[HSE06+D3] ordered MgTe₀.₅Se₀.₅ (Cmmm): enthalpy of formation = -1.14 eV atom⁻¹
[HSE06 hybrid DFT] K2CS3 (C2/c): calculated smallest direct gap = 2.78 eV
[r²SCAN+rVV10] InSb (Pa3̄): theoretical density = 6.24 g/cm3, energy relative to the most stable decomposition products = 71 meV/atom, atomisation energy per atom = 2.85 eV atom⁻¹, density of states at the Fermi level = 0.03 per eV per atom [experimental value: InSb (F-43m): cohesive energy = 523 kJ/mol; InSb (cubic, F-43m): density = 5.78 g/cm³]
[r²SCAN+rVV10] Mn₄SiTe₂ (P4/nmm): cell volume per atom = 23.1 Å³/atom
[r2SCAN meta-GGA] VCoP (Pnma): theoretical density = 6.85 g/cm3, atomisation energy per atom = 5.10 eV atom⁻¹, density of states at the Fermi level = 0.074 per eV per atom
[r²SCAN+U] AlVF₆ (R3̄): K0 = 36 GPa
[HSE06 hybrid DFT] Li₅CuS₃ (I4̄m2): calculated smallest direct gap = 3.56 eV
[HSE06 hybrid DFT] BaHfN₂ (P4/nmm): calculated band gap = 2.28 eV [experimental value: band gap = 2.17 eV (polycrystal, optical absorption edge)]